Simulation summary

According to PBEsol, La₂Pd₂Sn intermetallic [Immm] has a lowest Γ-point phonon frequency excluding acoustic modes (imaginary reported as negative) of 81.85 cm⁻¹, an electron-phonon coupling strength λ of 0.243 and an electronic mean free path at room temperature of 8.666 nm.
According to PBEsol, In₄Al₃As₂Sb₅ [R3m] has a lowest Γ-point phonon frequency excluding acoustic modes (imaginary reported as negative) of 22.65 cm⁻¹.
At the HSE06 level, palladium ditelluride [Pnnm] (remark: doubtful: it relaxed to a cell whose proportions differ from the given one's by over 8%) shows a lowest Γ-point phonon frequency excluding acoustic modes (imaginary reported as negative) of 33.22 cm⁻¹.
According to PBEsol, SrYGa intermetallic [I4/mmm] has a lowest Γ-point phonon frequency excluding acoustic modes (imaginary reported as negative) of 64.73 cm⁻¹.
According to PET-OMat-S (machine-learned potential), CsCl-type cobalt monosilicide ([001]–[110] shear strain: +2.25%) has a lowest Γ-point phonon frequency excluding acoustic modes (imaginary reported as negative) of 241.6 cm⁻¹.
At the HSE06 level, BaCuAs₂ (barium copper arsenide) [Cmcm] shows a lowest Γ-point phonon frequency excluding acoustic modes (imaginary reported as negative) of 66.30 cm⁻¹.
At the PBEsol level, Ti2VC2Si [P63mc] shows a lowest Γ-point phonon frequency excluding acoustic modes (imaginary reported as negative) of 98.53 cm⁻¹, a phonon contribution to the basal-plane electrical resistivity at room temperature of 25.59 micro-ohm cm, a phonon-induced electrical resistivity in the c direction at room temperature of 41.91 micro-ohm cm, an electron-phonon coupling strength λ of 0.521 and an electronic mean free path at room temperature of 6.579 nm.
At the r2SCAN level, Hf₂Zr₂O (hafnium zirconium oxide) [P4/mmm] shows a lowest Γ-point phonon frequency excluding acoustic modes (imaginary reported as negative) of 110.6 cm⁻¹.
At the WC level, Hf₂RuPd intermetallic [Fm3̄m] shows a lowest Γ-point phonon frequency excluding acoustic modes (imaginary reported as negative) of 115.1 cm⁻¹.
At the r2SCAN level, ZrTi₂Pt₃Si₃ (zirconium titanium platinum silicide) [P3m1] shows a lowest Γ-point phonon frequency excluding acoustic modes (imaginary reported as negative) of 75.58 cm⁻¹.
According to HSE12s, SrZrCo₂ intermetallic [P4/mmm] (remark: doubtful) has a lowest Γ-point phonon frequency excluding acoustic modes (imaginary reported as negative) of 80.86 cm⁻¹.
According to HSE06, PbCd₂ZnSe₄ (lead cadmium zinc selenide) [Pm] has a lowest Γ-point phonon frequency excluding acoustic modes (imaginary reported as negative) of 22.36 cm⁻¹.
According to LDA, magnesium oxide [P4₂/mnm] has a lowest Γ-point phonon frequency excluding acoustic modes (imaginary reported as negative) of 103.7 cm⁻¹.
At the r2SCAN level, TiGaSi [Cmcm] (at 9 GPa) shows a lowest Γ-point phonon frequency excluding acoustic modes (imaginary reported as negative) of 124.7 cm⁻¹.
At the PBEsol level, GaSiO₃ [P3̄1m] ([0001]–[112̄0] shear strain: +0.75%) shows a lowest Γ-point phonon frequency excluding acoustic modes (imaginary reported as negative) of 182.6 cm⁻¹, a mean high-frequency relative permittivity of 3.553 and a polarization-averaged long-wavelength refractive index of 1.885.
According to r2SCAN, MgLaCu₂ intermetallic [Fm3̄m] (+3.6% (111) biaxial strain) (remark: doubtful) has a lowest Γ-point phonon frequency excluding acoustic modes (imaginary reported as negative) of 37.52 cm⁻¹.
At the r2SCAN level, Ba2LaTaO6 [R-3] (+0.8% uniaxial strain along [1-100]) (remark: doubtful: the cells may differ in a second way, such as a distortion that only some of them made, so their differences needn't come from the stated change) shows a lowest Γ-point phonon frequency excluding acoustic modes (imaginary reported as negative) of 63.77 cm⁻¹.
At the HSE06 level, Ba₂IrO₄ (barium iridium oxide) [I4/mmm] (-1% (110) biaxial strain) shows a lowest Γ-point phonon frequency excluding acoustic modes (imaginary reported as negative) of 94.36 cm⁻¹.
According to PET-MAD-S 1.6 (machine-learned potential), RbZn₄P₂Bi [R3̄m] (in the RbCd₄P₂Bi lattice) has a lowest Γ-point phonon frequency excluding acoustic modes (imaginary reported as negative) of 12.58 cm⁻¹.
According to r2SCAN, Zn6TiO8 [Fm-3m] (+1.5% uniaxial strain along [111], other dimensions held) has a lowest Γ-point phonon frequency excluding acoustic modes (imaginary reported as negative) of 52.80 cm⁻¹, a mean high-frequency relative permittivity of 4.729, a polarization-averaged long-wavelength refractive index of 2.175 and a linear birefringence (e-ray index minus o-ray index) of 0.012.
Measurements on unstrained GaP (F-43m) find an electronic permittivity of 8.998 (single crystal, 300 K, infrared optical measurement) and a refractive index of 3.0137 (at 4000 nm, minimum deviation). According to r2SCAN, wurtzite gallium phosphide (+0.75% (101̄0) biaxial strain) has a lowest Γ-point phonon frequency excluding acoustic modes (imaginary reported as negative) of 82.87 cm⁻¹, a mean high-frequency relative permittivity of 9.248 and a polarization-averaged long-wavelength refractive index of 3.041.
At the PET-MAD-S 1.6 (machine-learned potential) level, BaCaLi₂P₂ (barium calcium lithium phosphide) [P3̄m1] shows a lowest Γ-point phonon frequency excluding acoustic modes (imaginary reported as negative) of 84.37 cm⁻¹, an orientation-averaged phonon thermal conductivity at room temperature of 1.529 W/(m·K), a lattice thermal conductivity κ_⊥ (normal to c) at room temperature of 1.810 W/(m·K), a lattice thermal conductivity κ_L along c at room temperature of 0.967 W/(m·K) and a direction-averaged lattice contribution to the thermal conductivity at room temperature with every element isotopically pure of 1.547 W/(m·K).
According to PBEsol, In₂SSe₂ [Cm] has a lowest Γ-point phonon frequency excluding acoustic modes (imaginary reported as negative) of 22.18 cm⁻¹.
At the HSE06 level, CdZn3Se4 [R3m] (+1.2% biaxial strain in the (11-20) plane) shows a lowest Γ-point phonon frequency excluding acoustic modes (imaginary reported as negative) of 36.30 cm⁻¹.
At the PBEsol level, Hg3ZnTe4 [Pm] (-3.6% uniaxial strain along [100]) shows a lowest Γ-point phonon frequency excluding acoustic modes (imaginary reported as negative) of 13.25 cm⁻¹.
According to r2SCAN, KNaAg₂C₄N₄ [P2/m] (pressure: 2 GPa) has a lowest Γ-point phonon frequency excluding acoustic modes (imaginary reported as negative) of 29.55 cm⁻¹.
According to rVV10, HgCdTe₂ (mercury cadmium telluride) [P3m1] (in the PbCdTe₂ lattice) has a lowest Γ-point phonon frequency excluding acoustic modes (imaginary reported as negative) of -27.05 cm⁻¹.
At the r2SCAN level, WC-type niobium nitride (uniaxially strained by -2% along [112̄0]) shows a lowest Γ-point phonon frequency excluding acoustic modes (imaginary reported as negative) of 525.9 cm⁻¹.
According to PET-OMAD-S (machine-learned potential), Sn₂CSi₅ [Cmm2] has a lowest Γ-point phonon frequency excluding acoustic modes (imaginary reported as negative) of 77.38 cm⁻¹.
According to HSE12s, Mg₄RhNi intermetallic [I422] has a lowest Γ-point phonon frequency excluding acoustic modes (imaginary reported as negative) of 99.88 cm⁻¹.
According to r2SCAN+D3(BJ), Zr₃S₂Se₄ [P3̄m1] (-1% (0001) biaxial strain) has a lowest Γ-point phonon frequency excluding acoustic modes (imaginary reported as negative) of 21.69 cm⁻¹.
At the HSE06 level, RhPt₂Zn intermetallic [Cmmm] (-3% (001) biaxial strain) shows a lowest Γ-point phonon frequency excluding acoustic modes (imaginary reported as negative) of 80.32 cm⁻¹.